rhombohedral ordered GaP$_{0.5}$As$_{0.5}$ (space group R3m), at the lattice parameters of In$_2$PAs; PBEsol; ⟨d$_{NN}$⟩: 2.559 Å; average distance from the Ga site to its 4 nearest neighbors: 2.592 Å
In2Ga3AlP6 (space group Cm); PET-OMAD-S (machine-learned potential) (remark: without LO-TO splitting); highest optical phonon frequency at Γ: 384 cm-1
orthorhombic Ca$_3$CdF$_8$ (space group Cmmm); PBE+D3(BJ); calculated direct band gap: 5.107 eV
LaLuO3 (space group P3m1), -0.75% uniaxial strain along [11-20]; PBEsol; volume per atom: 14 Å3/atom
TiSnS4 (space group P-3m1); PBE+D3(BJ); softest optical mode frequency at q = 0 (negative if unstable): 33.35 cm-1
orthorhombic SiPbN$_2$F$_2$ (space group Cmmm), at 7.5 gigapascals; PBEsol; unit cell dimension a: 6.177 Å; b-axis length: 7.357 Å; cell parameter along the c axis: 2.951 Å; crystallographic density D$_x$: 7.462 g/cm3; ⟨d$_{NN}$⟩: 1.873 Å; dilatation ΔV/V: -4.390 %
WMo3O12 (space group Pm), +3% biaxial strain in the (001) plane; PBE; hole eff. mass (directional harmonic avg.): 1.981 m0
SrZrPd4Al4 (space group P4mm), on the lattice of SrZrPd4Ga4; PBE; ⟨d$_{NN}$⟩: 2.621 Å; average distance from the Al site to the atoms in its nearest-neighbour shell: 2.532 Å
rhombohedral TiNbSi$_2$ (space group R-3m); PET-MAD-S 1.6 (machine-learned potential) (remark: without LO-TO splitting); highest optical phonon frequency at Γ: 404 cm-1
trigonal InBiS$_2$ (space group P3m1), at 6 gigapascals; PBEsol; calculated VBM–CBM gap: 0.0 eV
tetragonal Ta$_2$Co (space group I4/mcm), biaxially strained by +2% in the (001) plane; PBE; unit cell dimension a: 6.248 Å; cell parameter along the c axis: 4.897 Å; crystallographic density D$_x$: 14.62 g/cm3; ⟨d$_{NN}$⟩: 2.580 Å; minimum distance from Co to its nearest neighbors: 2.448 Å; first-shell Co bond distance (max.): 2.646 Å [observed: unstrained Ta2Co (I4/mcm): a = 6.116, c = 4.969 Å (diffraction)]
MnFePd3Ni3 (space group Amm2), -1.5% biaxial strain in the (001) plane; PBEsol; first-shell Ni bond distance (max.): 2.668 Å; ε$_⊥$ (normal to the (001) plane): 1.746 %
monoclinic Mo$_2$SSe$_2$Te (space group P2$_1$/m), biaxially strained by -1.2% in the (001) plane; PET-OMAD-S+D3(BJ) (machine-learned potential); strain-induced change in total energy: 3.599 meV per atom; half-trace of the in-plane stress tensor (compression negative): -2.528 GPa
SnSi2O6 (space group C2), -3% uniaxial strain along [100]; PBEsol; volume per atom: 14 Å3/atom
MoReSe$_4$, ultrathin sheet, in-plane ε$_{xx}$ = ε$_{yy}$ = +1%; PBEsol; workfunction: 4.4 eV
CrCl2 (space group Pnn2), -1.6% biaxial strain in the (001) plane; PBEsol; first-shell Cl bond distance (max.): 2.364 Å; ε$_⊥$ (normal to the (001) plane): 0.674 %
monoclinic Y$_3$Sc$_2$In$_3$N$_8$ (space group Cm), biaxially strained by +3% in the (010) plane; r2SCAN; half-trace of the in-plane stress tensor (compression negative): 10.60 GPa
hexagonal Ta$_5$MoN$_6$ (space group P-6m2), biaxially strained by +1.2% in the (0001) plane; r2SCAN; DOS within ~0.4 eV of E$_F$: 0.161 states/eV per atom; strain-induced change in total energy: 7.604 meV per atom; half-trace of the in-plane stress tensor (compression negative): 9.250 GPa
spinel Zr$_3$N$_4$; r2SCAN (remark: doubtful: it includes the strain energy of another functional's geometry); formation enthalpy: -1.8 eV per atom
rhombohedral B$_2$NSb (space group R3m); PBEsol; volume per atom: 12 Å3/atom
T′-phase Pr$_2$CuO$_4$, at 10 gigapascals; LAK; DOS within ~0.2 eV of E$_F$: 0.394 states/eV per atom; spin polarisation near the Fermi level: 82.21 %; largest atomic spin magnetic moment: 1.692 μ_B [observed: Pr2CuO4 (I4/mmm) at ambient pressure: ordered moment 0.4 μB (for Cu, neutron scattering)]
romarchite (SnO), biaxially strained by -1.6% in the (100) plane; LDA; DOS within ~0.2 eV of E$_F$: 0.038 states/eV per atom; strain-induced change in total energy: 1.283 meV per atom; half-trace of the in-plane stress tensor (compression negative): -0.725 GPa
B2NP (space group Cm); GFN1-xTB (tight binding); hole eff. mass (directional harmonic avg.): 0.401 m0; Hill shear modulus: 151.7 GPa; aggregate Young's modulus Y (VRH): 367.6 GPa; maximum zone-centre vibrational frequency of the computational cell: 995.0 cm-1; energy per atom referenced to the R3m atomic arrangement: -31.70 meV per atom
tetragonal Ba$_2$TiNbO$_6$ (space group P4/mmm); PBEsol; DOS within ~0.2 eV of E$_F$: 0.205 states/eV per atom
monoclinic ordered Sb$_2$S$_{1.5}$Te$_{1.5}$ (space group C2/m), biaxially strained by +0.75% in the (100) plane; PBE+D3(BJ); first-shell Sb bond distance (max.): 3.061 Å; ε$_⊥$ (normal to the (100) plane): -0.728 %
ScInN2 (space group R-3m), at 6 GPa; PBEsol; softest optical mode frequency at q = 0 (negative if unstable): 145.6 cm-1
Bi2Te2S (space group R-3m), +0.8% biaxial strain in the (0001) plane; HSE06; calculated direct band gap: 0.351 eV [observed: unstrained Bi2Te2S (R-3m): band gap 0.22 eV (polycrystal, from the Seebeck coefficient against temperature)]
CoPd2NiAl4 (space group I4mm); PBEsol; DOS within ~0.2 eV of E$_F$: 0.520 states/eV per atom; spin polarisation near the Fermi level: -9.24 %; largest atomic spin magnetic moment: 0.432 μ_B
tetragonal Mn$_3$Fe$_3$GaGe (space group P4mm), biaxially strained by +0.75% in the (001) plane; PBE; DOS within ~0.2 eV of E$_F$: 0.720 states/eV per atom; spin polarisation near the Fermi level: 23.55 %; largest atomic spin magnetic moment: 2.116 μ_B; strain-induced change in total energy: 0.634 meV per atom; half-trace of the in-plane stress tensor (compression negative): 1.077 GPa
β-Si3N4 (space group P63/m), -2.4% biaxial strain in the (0001) plane; PBEsol (remark: without LO-TO splitting); highest optical phonon frequency at Γ: 1077 cm-1 [observed: unstrained Si3N4 (beta, P63/m): highest zone-centre phonon 1045 cm⁻¹ (ceramic, 300 K, micro-Raman)]
GaB3N2As2 (space group Pmm2), at 4 GPa; rev-vdW-DF2 (remark: doubtful: the gap is so narrow that the bands may be inverted); average electron effective mass: 0.43 m0
trigonal CdZn$_2$S$_3$ (space group P3m1); PBE; average electron effective mass: 0.15 m0